Crystal  Symmetry  Case  Method  Remark  Result  experimental value
SbSiTe₃  R-3  neutral vacant Sb site  r²SCAN+rVV10  -  change in total cell magnetization due to one vacancy 0.00 Bohr magnetons  -
Ra₂AuI₃(102) slab  P2₁/m  -  r²SCAN+rVV10  perhaps lowered by a distortion  surface energy 0.37 J m⁻²  -
Ba3PtO4  Pmm2  -  DFT (r2SCAN)  -  E_compound − E_competing phases -5 meV atom⁻¹  -
Cd₂HfO₄  P4₁22  -  hybrid DFT (HSE06)  -  computed band gap Eg 3.26 eV  -
Ba26YO26N  Fm-3m  -  r²SCAN0  -  E_form -2.70 eV per atom  -
Zr₇C₆  C2/m  -  DFT (r2SCAN)  -  compression modulus 194 GPa  -
Lu₂AgCuO₄  P-6m2  He at an interstitial site  DFT (r2SCAN)  -  Δμ_tot of the cell upon incorporation of a single He atom 0.00 Bohr magnetons  -
V₁₇Fe₃Sb₁₆  P2  -  DFT (r2SCAN)  -  maximum local magnetic moment 3.00 Bohr magnetons; Js 0.00 T; modulus of the electron spin polarization P(EF) 0.00 %  -
AgNb₂O₆  P2₁/c  -  DFT (r2SCAN)  -  shear modulus μ 46 GPa; Young modulus 121 GPa  -
CaAl₂O₄  P2₁/m  -  DFT (r2SCAN)  -  E_form -3.34 eV per atom  CaAl2O4 (P21/c): formation enthalpy = -2320 kJ/mol, or -3.44 eV/atom (298 K, thermochemical tables)
Na₂ZnSi₅  I-42d  -  hybrid DFT (HSE06)  -  computed band gap Eg 0.84 eV  -
SrNb₂Se₄  Cmm2  -  r²SCAN+rVV10  -  ρ 5.88 g/cm^3; E_compound − E_competing phases 24 meV atom⁻¹; E_coh 5.16 eV per atom  -